## RbNaTiO3 (C2/c)
HSE06 results
remark: without LO-TO splitting
maximum zone-center phonon frequency (no LO-TO splitting): 827 cm^-1

## Y2O2(O2) (P-3m1)
r2SCANh results
remark: without LO-TO splitting
maximum zone-center phonon frequency (no LO-TO splitting): 955 cm^-1

## RbO3 (P21/c)
r2SCAN results
remark: without LO-TO splitting
maximum zone-center phonon frequency (no LO-TO splitting): 1087 cm^-1

## akimotoite (MgSiO3) (R-3)
r2SCAN results
remark: without LO-TO splitting
maximum zone-center phonon frequency (no LO-TO splitting): 797 cm^-1
lab value: highest zone-centre phonon = 802 cm⁻¹ (powder, 293 K, Raman spectroscopy)

## alpha-LiAlO2 (R-3m)
HSE06 results
remark: without LO-TO splitting
maximum zone-center phonon frequency (no LO-TO splitting): 736 cm^-1

## CaHfN2 (R-3m)
r2SCANh results
remark: without LO-TO splitting
maximum zone-center phonon frequency (no LO-TO splitting): 641 cm^-1

## ZnInGaTe4 (I-4)
r2SCANh results
remark: without LO-TO splitting
maximum zone-center phonon frequency (no LO-TO splitting): 211 cm^-1

## Cu2ZnSiTe3S (Cm)
r2SCANh results
remark: without LO-TO splitting
maximum zone-center phonon frequency (no LO-TO splitting): 436 cm^-1